Calculated properties

Within PBEsol, SrPdO3 (space group P6322) is found to have a mean atomic volume of 14.9 Å^3/atom.

Mo₄VNb (space group Cmmm) was studied in SevenNet-l3i5 (machine-learned potential), where its mean atomic volume equals 15.9 Å^3/atom.

Within PET-MAD-S 1.6 (machine-learned potential), Hf₅Ta₂ (space group I4/mmm) is found to have a mean atomic volume of 21.1 Å^3/atom.

AlIn₃P₃Sb (space group Cm) was studied in SevenNet-l3i5 (machine-learned potential), where its mean atomic volume equals 27.1 Å^3/atom.

Al₃IrNiPt (space group P4mm) was studied in HISS+SOC, where its mean atomic volume equals 13.0 Å^3/atom.

Within r²SCAN, Cd₃ZnSTe₃ (space group P3m1) is found to have a mean atomic volume of 31.2 Å^3/atom.

Within MS1, In₄N₂PAs (space group P3m1) is found to have a mean atomic volume of 21.1 Å^3/atom.

Within r²SCAN+SOC, Y2IrSi (space group Amm2) (-1% uniaxial strain along [001]) is found to have a mean atomic volume of 21.9 Å^3/atom.

dimanganese boride (Mn₂B) (space group I4/mcm) ((100) plane strained biaxially by +2%) was studied in MACE-MPA-0 (machine-learned potential), where its mean atomic volume equals 9.1 Å^3/atom. In the lab, unstrained Mn2B (I4/mcm) shows a volume of 9.29 Å³/atom (diffraction).

SnHf₂Se₆ (space group P-3m1) ((0001) plane strained biaxially by +1.5%) was studied in optB88-vdW, where its mean atomic volume equals 26.6 Å^3/atom.

AgCuY₂ (space group Amm2) was studied in PET-OMat-S (machine-learned potential), where its mean atomic volume equals 23.3 Å^3/atom.

InZn₂LaGe (space group Imm2) was studied in PET-MAD-S 1.6 (machine-learned potential), where its mean atomic volume equals 21.1 Å^3/atom.

ZrHfS₄ (space group P-3m1) ((1,1) superlattice) was studied in r²SCAN+rVV10, where its mean atomic volume equals 22.5 Å^3/atom.

Zr₂Ge₂TeSe (space group P4mm) was studied in MACE-MPA-0 (machine-learned potential) (remark: doubtful: it relaxed to a cell whose proportions differ from the given one's by over 8%), where its mean atomic volume equals 20.5 Å^3/atom.

Within r²SCAN, Sn₄S₂SeTe (space group C2/m) is found to have a mean atomic volume of 27.0 Å^3/atom.

Within N12, zinc tungstate (ZnWO₄) (space group I4₁/a) is found to have a mean atomic volume of 11.2 Å^3/atom. Experimentally, ZnWO4 (P2/c) has a volume of 11.03 Å³/atom (diffraction).